Simulation summary

SOGGA predicts that GeLi4S6Si (Cm) ((001) biaxial strain, ε = -1.5%) has a strain energy of 2.107 meV atom⁻¹ and a mean in-plane normal stress in the tension-positive convention of -1.076 GPa.
DFT-r2SCAN gives CoFe2Si (Fm-3m) (remark: doubtful) a V/N of 11 Å3/atom.
DFT-PBEsol gives FePd12Pt3 (P4/mmm) a V/N of 14 Å3/atom.
In the lab, unstrained Bi2GeO5 (Cmc21) shows a volume of 14.46 Å³/atom (diffraction). DFT-r2SCAN gives Bi2GeO5 (Cmc2_1) (uniaxial [010] strain of -1.2%) a V/N of 15 Å3/atom.
PET-MAD-S 1.6+D3(BJ) (machine-learned potential) gives C4H10N2O4 (Pccn) ((010) biaxial strain, ε = -2%) a strain energy of 0.632 meV atom⁻¹ and a mean in-plane normal stress in the tension-positive convention of -0.628 GPa.
Measurements on YbBr2 (Pnnm) find a volume of 33.46 Å³/atom (diffraction). SOGGA11-X gives ytterbium(II) bromide (Pnnm) a V/N of 32 Å3/atom.
OFR2 gives MnAu9Pt2 (P4/mmm) a density of electronic states g(E) within roughly 0.4 eV on either side of the Fermi level of 0.392 states/eV per atom, a near-E_F spin polarization of -12.38 % and a highest spin moment of any atom of 4.133 μ_B.
HSE06@PBE gives Ba2HfO4 (I4/mmm) ((110) biaxial strain, ε = -0.5%) a calculated band gap E_g of 5.0 eV.